DFT results

Pb4TeSSe2 [I4/mmm], (100) surface, 12.3 Å film
functional: r2SCAN+rVV10
remark: doubtful: it includes the strain energy of another functional's geometry
specific surface energy: 0.32 J m⁻²

Y2Bi2Se3Te3 [Cm], sheet, 1 layer
functional: PBE0@PBE
theoretical minimum direct energy gap: 2.946 eV

Cu2Sb-type MnAlGe [P4/nmm, no. 129], neutral aluminum-site vacancy, 24-atom cell
functional: r²SCAN
density of electronic states g(E) within roughly 0.4 eV on either side of the Fermi level: 0.408 states/eV per atom
near-E$_F$ spin polarization: 0.26 %
total spin moment m$_s$ of the cell: 17.64 μB
largest single-site spin moment (m$_{max}$): 2.432 μB

trigonal Zr$_4$Al$_2$CN [P$\bar{3}$m1, no. 164]
functional: GGA-PBEsol
density of electronic states g(E) within roughly 0.4 eV on either side of the Fermi level: 0.379 states/eV per atom

monoclinic Zr$_2$Sn$_2$SSe$_7$ [Cm, no. 8], freestanding sheet, 1 layer
functional: PBE+D3(BJ)
ΔE$_f$: -0.72 eV/atom

monoclinic SnPtS$_2$Se$_2$ [Pm, no. 6]
functional: r2SCAN+rVV10
mean interlayer distance: 5.688 Å

HfZrH4 [C2/m], (010) surface, 7.0 Å film
functional: GGA-PBEsol
density of electronic states g(E) within roughly 0.2 eV on either side of the Fermi level: 0.364 states/eV per atom

cinnabar-type HgO, neutral oxygen-site vacancy, under -0.75% of biaxial strain in the (0001) plane, 24-atom cell, Hg-rich
functional: revPBE+D3(BJ)
remark: doubtful: it includes the strain energy of another functional's geometry
energy of formation: 0.50 eV

zincblende MgSe (1 1 0), 10.5 Å film
functional: rSCAN
electron affinity (EA): 3.19 eV

hexagonal CoCuSn (11$\bar{2}$0) [P6$_3$/mmc, no. 194], 6.4 Å film
functional: GGA-PBEsol
E$_{vac}$ − E$_F$: 4.60 eV

tetragonal Co$_2$ZrSi$_2$ (1 0 0) [I4/mmm, no. 139], 3.7 Å film
functional: GGA-PBEsol
density of electronic states g(E) within roughly 0.2 eV on either side of the Fermi level: 0.891 states/eV per atom

CsLaNF [R3m]
functional: RPBE
electron effective mass m*: 0.68 m₀

MnP-type NiGe
functional: WC
remark: doubtful: it includes the strain energy of another functional's geometry
ΔE$_f$: -0.30 eV/atom

trigonal GaAlNAs [P3m1, no. 156], neutral nitrogen-site vacancy (next to 1 Al and 3 Ga), 32-atom cell
functional: GGA-PBEsol
density of electronic states g(E) within roughly 0.4 eV on either side of the Fermi level: 0.143 states/eV per atom

trigonal CuI [P3m1, no. 156], freestanding sheet, 2 layers
functional: PBEsol+D3(BJ)
electron affinity (EA): 2.93 eV
measured: CuI (F-43m): electron affinity = 3 eV

rocksalt SnSe [Fm$\bar{3}$m, no. 225]
functional: MS2
volume per atom: 26.5 Å³ per atom
measured: volume = 27.27 Å³/atom (diffraction)

rocksalt AgBr [Fm$\bar{3}$m, no. 225], magnesium substitutional on silver, 1 in 16
functional: PET-OMat-S (machine-learned potential)
substitution energy: -2.00 eV

hexagonal LiIr [P$\bar{6}$m2, no. 187]
functional: RPBE
density of electronic states g(E) within roughly 0.2 eV on either side of the Fermi level: 0.635 states/eV per atom

orthorhombic Pd$_2$GeSi (1 0 0) [Pmn2$_1$, no. 31], 5.2 Å film
functional: GGA-PBE
E$_{vac}$ − E$_F$: 4.53 eV

CdMnCl4 [P2/m], sheet, 1 layer
functional: LDA
largest single-site spin moment (m$_{max}$): 4.301 μB

orthorhombic PdNiSi$_2$ (0 1 0) [Pmc2$_1$, no. 26], 17.5 Å film
functional: GGA-PBEsol
specific surface energy: 2.02 J m⁻²

hexagonal PrHg$_2$ (11$\bar{2}$0) [P6/mmm, no. 191], 5.1 Å film
functional: r²SCAN
remark: not the ground state
density of electronic states g(E) within roughly 0.2 eV on either side of the Fermi level: 1.595 states/eV per atom
near-E$_F$ spin polarization: 47.04 %
largest single-site spin moment (m$_{max}$): 2.549 μB

monoclinic InGaAlP$_3$ (0 1 0) [Cm, no. 8], 7.9 Å film
functional: HSE06@PBE
electron affinity (EA): 3.80 eV

rhombohedral In$_3$GaS$_6$ [R3, no. 146], neutral interstitial xenon, 30-atom cell, from the pure elements
functional: r²SCAN
remark: doubtful: it includes the strain energy of another functional's geometry
energy of formation: 4.15 eV